Simulation summary

Compound  Space group  Case  Functional  Result  expt.
W<sub>3</sub>MoS<sub>8</sub>  Imm2, no. 44  under 4 GPa  r2SCAN+rVV10  hole effective mass m<sub>h</sub>* harmonically averaged over directions 0.581 mₑ  -
ThCr2Si2-type BaPd<sub>2</sub>As<sub>2</sub>  -  under 3 GPa  PBEsol+DMFT  max. long-lived d moment (PM state) 0.018 μ_B; max. instantaneous d moment 0.704 μ_B; quasiparticle mass enhancement factor m*/m<sub>b</sub> 1.023  -
KMg4As3  R-3m  on the lattice of KMg4Sb3  DFT-HSE06  computed E<sub>g</sub> 0.87 eV  -
Sc<sub>3</sub>CuGa<sub>3</sub>Ge<sub>2</sub>  P-62m, no. 189  -  MACE-MPA-0 (machine-learned potential)  ΔH<sub>f</sub> -0.61 eV/atom  -
C<sub>10</sub>H<sub>6</sub>F<sub>6</sub>N<sub>2</sub>O<sub>2</sub>  P-1, no. 2  under 2 GPa  r2SCAN+D3(BJ)  cell parameter a 5.025 Å; b-axis length 4.807 Å; unit-cell parameter c 9.576 Å; mass density 2.158 g/cm^3; avg. NN distance r<sub>NN</sub> 1.195 Å; distance from carbon to the closest atom in its first coordination shell 1.074 Å  C10H6F6N2O2 (P-1): a = 5.09, b = 5.416, c = 10.141 Å (single crystal, 294 K, single-crystal diffraction, on the paper's own axes)
NiCoAl<sub>2</sub>  P4/mmm, no. 123  -  WC  total magnetic moment per atom 0.06 Bohr magnetons per atom  -
Hg<sub>6</sub>Cu  R-3m, no. 166  -  DFT-r2SCAN  computed E<sub>g</sub> 0.00 eV  -
Li<sub>2</sub>MnSnSe<sub>4</sub>  I-4, no. 82  -1.5% equibiaxial strain in (110)  DFT-r2SCAN  unit-cell parameter c 11.34 Å; mass density 4.166 g/cm^3; avg. NN distance r<sub>NN</sub> 2.524 Å; distance from lithium to the closest atom in its first coordination shell 2.508 Å; longest center-to-vertex distance in the Li coordination polyhedron 2.577 Å; ε<sub>⊥</sub> (normal to the (110) plane) 1.333 %  unstrained Li2MnSnSe4 (orthorhombic): density = 4.126 g/cm³ (X-ray density)
InSbSSe<sub>2</sub>  P3m1, no. 156  ε_[11-20] = +0.5%, uniaxial  OFR2  hole effective mass m<sub>h</sub>* harmonically averaged over directions 0.529 mₑ; median photon energy hν for optical transitions 3.122 eV  -
C<sub>14</sub>H<sub>4</sub>Se<sub>12</sub>  P-1, no. 2  -  r2SCAN+D3(BJ)  hole effective mass m<sub>h</sub>* harmonically averaged over directions 1.330 mₑ  -
Ir<sub>2</sub>Ni  Fmmm, no. 69  -  DFT-PBEsol  average volume per atom 12.9 Å³/atom  -
Hg<sub>2</sub>Zn<sub>5</sub>S<sub>5</sub>Se<sub>2</sub>  R3m, no. 160  -  Stillinger-Weber (force field)  polycrystalline shear modulus in the Voigt-Reuss-Hill approximation 29.08 GPa; Young's modulus (Voigt–Reuss–Hill average) 77.89 GPa; C11 121.3 GPa; C12 59.41 GPa; C13 58.59 GPa; C33 131.2 GPa  -